DFT results

Task: estimate the DFT (r2SCAN) result for Ni3Sn [P63/mmc].
Answer: resistivity at 300 K 11.6 μΩ cm
As measured, it has a resistivity of 6.5 μΩ cm (single crystal, 300 K, resistivity with current along c).

Task: estimate the DFT-PBEsol result for ordered Cd₀.₄Hg₀.₄Zn₀.₂Te [#8].
Answer: volume 32.9 Å³/atom

Q: What does DFT-PBEsol give for Cu₂CaSiS₃Se [#8]?
A: The lowest optical phonon at the zone centre (negative if imaginary) is 50.70 cm⁻¹, the mean electronic relative permittivity is 7.373 and the long-wavelength refractive index (mean over directions) is 2.715.

Task: estimate the optB86b-vdW result for ordered In₀.₅Ga₀.₅Al₂PBi₂ [#8] (remark: doubtful: it includes the strain energy of another functional's geometry).
Answer: formation energy -0.06 eV/atom

Q: What does DFT (r2SCAN) give for ZrTa₂MoSi₂ [#8]?
A: The volume is 16.3 Å³/atom.

Task: estimate the PET-OMat-S (machine-learned potential) result for Ca₃Fe₂CuO₆ [#12].
Answer: shear modulus (Hill average) 50.48 GPa, Young's modulus (Hill average) 128.8 GPa, highest zone-centre vibration of the computed cell 569.9 cm⁻¹, energy of mixing from CaCuO2 and CaFeO2 in the P4/mmm structure 5.012 meV/atom, Poisson's ratio (Hill average) 0.276 and longitudinal speed of sound in a polycrystal 6.127 km/s

Task: estimate the DFT (r2SCAN) result for D019 Fe₃Ga (uniaxial ε_[0001] = +1.6%, ε⊥ = 0).
Answer: magnetic moment 1.86 μB/atom

Task: estimate the r2SCAN+D4 result for Cd₂MgS₂Te [#156].
Answer: calculated smallest direct gap 0.625 eV

Task: estimate the LAK result for Ba₂LaPt₃Sn₃ [#155].
Answer: formation energy -0.90 eV/atom

Task: estimate the PBEsol+DMFT result for ScTiFe₄ [#216].
Answer: largest lasting moment of a d shell in the paramagnet 0.998 μB, largest instantaneous moment of a d shell 2.050 μB and mass enhancement of the quasiparticles 2.311

Q: What does MS0 give for Ga₂Al₂BP₅ [#160]?
A: The hole mass (harmonic mean over directions) is 0.311 m_e.

Q: What does DD-r2SCANH give for LiBiS₂ [#166]?
A: The calculated band gap is 2.21 eV.

Q: What does DFT (r2SCAN) give for TiCu3 [Fm-3m]?
A: The density of states within about 0.2 eV of the Fermi level is 0.700 states/eV per atom and the mean Fermi velocity is 3.513 10⁵ m/s.

Task: estimate the DFT (r2SCAN) result for Hf2CS [R3m] (remark: doubtful).
Answer: resistivity at 300 K 36.1 μΩ cm

Q: What does hybrid DFT (HSE06) give for BePbSSe [#160]?
A: The calculated smallest direct gap is 2.818 eV.

Q: What does TPSS give for CoRh2Pt [I-4m2]?
A: The magnetic moment is 0.61 μB/atom.